{"formula": "fct iron platinum", "xc": "rVV10", "speed of sound for longitudinal waves [km/s]": 4.66, "transverse sound velocity v_t [km/s]": 2.48, "Θ_D [K]": 336, "observed": "FePt (L1_0, P4/mmm): Debye temperature = 340 K (correlated Debye model)"}
{"formula": "strontium peroxide", "sg": "I4/mmm", "xc": "HSE06 hybrid DFT", "lattice parameter along the a axis [Å]": 3.537, "cell length c [Å]": 6.704, "observed": "a = 3.568, c = 6.616 Å (tetragonal)"}
{"formula": "tetravanadium heptoxide", "sg": "P-1", "xc": "B3LYP", "calculated direct gap E_g^dir [eV]": 2.32, "observed": "band gap = 0.15 eV"}
{"formula": "hexagonal rhenium diboride", "sg": "P63/mmc", "xc": "HSE06 hybrid DFT", "G (polycrystalline average) [GPa]": 303, "tensile modulus (isotropic) [GPa]": 713, "effective isotropic Poisson ratio": 0.178, "C11 [GPa]": 700, "C12 [GPa]": 174, "C13 [GPa]": 128, "observed": "shear modulus = 273 GPa (hexagonal ReB2 type, 295 K, resonant ultrasound spectroscopy), Young's modulus = 712 GPa, Poisson's ratio = 0.163 (polycrystal, 300 K, resonant ultrasound spectroscopy), C11 = 674 GPa (hexagonal ReB2 type, 295 K, resonant ultrasound spectroscopy), C12 = 192 GPa (hexagonal ReB2 type, 295 K, resonant ultrasound spectroscopy), C13 = 185 GPa (295 K, resonant ultrasound spectroscopy)"}
{"formula": "half-Heusler niobium iron antimonide", "xc": "r²SCAN+D4", "net magnetization [Bohr magnetons per atom]": 0.00}
{"formula": "VAu2", "sg": "Cmcm", "xc": "HSE06 hybrid DFT", "V spin moment [μ_B]": 2.42}
{"formula": "brucite magnesium hydroxide", "xc": "B3LYP", "static k value": 6.2, "observed": "static permittivity = 8.9 (brucite)"}
{"formula": "pyrite-type ruthenium(IV) oxide", "xc": "GGA-PBE", "B_0 [GPa]": 281, "observed": "bulk modulus = 399 GPa (cubic Pa-3)"}
{"formula": "Cd12Ge17B8O58", "sg": "P-4", "xc": "revTPSS", "mean atomic volume [A^3/atom]": 11.3, "observed": "volume = 11.02 Å³/atom (293 K, diffraction)"}
{"formula": "CeCo3B2", "sg": "P6/mmm", "xc": "RPBE", "mean atomic volume [A^3/atom]": 11.3, "observed": "volume = 11.23 Å³/atom (diffraction)"}
{"formula": "alunite (KAl3(SO4)2(OH)6)", "xc": "SCAN", "calculated electronic band gap [eV]": 6.53}
{"formula": "Re4Si7", "sg": "Cm", "xc": "vdW-DF3-opt2", "mean atomic volume [A^3/atom]": 13.8}
{"formula": "D022 VAl3", "sg": "I4/mmm", "xc": "LAK", "heat of formation [eV/atom]": -0.34, "observed": "formation enthalpy = -111 kJ/mol (at 298 K, by calorimetry)"}
{"formula": "LaCoGe3", "sg": "I4mm", "xc": "GGA-PBE", "lattice parameter along the a axis [Å]": 4.366, "cell length c [Å]": 9.934, "observed": "a = 4.35, c = 9.868 Å (diffraction)"}
{"formula": "antifluorite sodium selenide", "xc": "BEEF-vdW", "lattice parameter along the a axis [Å]": 6.873, "observed": "a = 6.823 Å (antifluorite)"}
{"formula": "Lu5Sn3", "sg": "P63/mcm", "xc": "PET-OMATPES (a learned potential that was trained on r²SCAN), at its own relaxed structure and not DFT's", "mean atomic volume [A^3/atom]": 26.1}
{"formula": "Na2MnGe2Se6", "sg": "I4/mcm", "xc": "BEEF-vdW", "Mn spin moment [μ_B]": 4.24}
{"formula": "double perovskite Sr2YbNbO6", "xc": "r²SCAN+D4", "remark": "in its own antiferromagnetic order", "net magnetization [Bohr magnetons per atom]": 0.00}
{"formula": "K3Ta2AsSe11", "sg": "Cc", "xc": "AM05", "lattice parameter along the a axis [Å]": 14.977, "b lattice parameter [Å]": 13.389, "cell length c [Å]": 9.901, "β [degrees]": 98.23}
{"formula": "xenotime yttrium phosphate", "sg": "I41/amd", "xc": "r²SCAN0", "calculated direct gap E_g^dir [eV]": 9.29, "observed": "optical gap = 8.55 eV (powder, 7 K, exciton peak in VUV luminescence excitation spectrum)"}
{"formula": "Zr2InC MAX phase", "xc": "vdW-DF-cx", "lattice parameter along the a axis [Å]": 3.336, "cell length c [Å]": 14.945, "observed": "a = 3.34, c = 14.91 Å (MAX phase)"}
{"formula": "pseudowollastonite-type strontium metasilicate", "xc": "GGA-PBEsol", "mean atomic volume [A^3/atom]": 14.8, "observed": "volume = 14.92 Å³/atom (293 K, diffraction)"}
{"formula": "body-centered cubic silver orthophosphate", "case": "at the r²SCAN equilibrium geometry", "xc": "B3LYP", "calculated direct gap E_g^dir [eV]": 2.28}
{"formula": "NaClO3", "sg": "P213", "xc": "PBE0", "calculated direct gap E_g^dir [eV]": 8.44}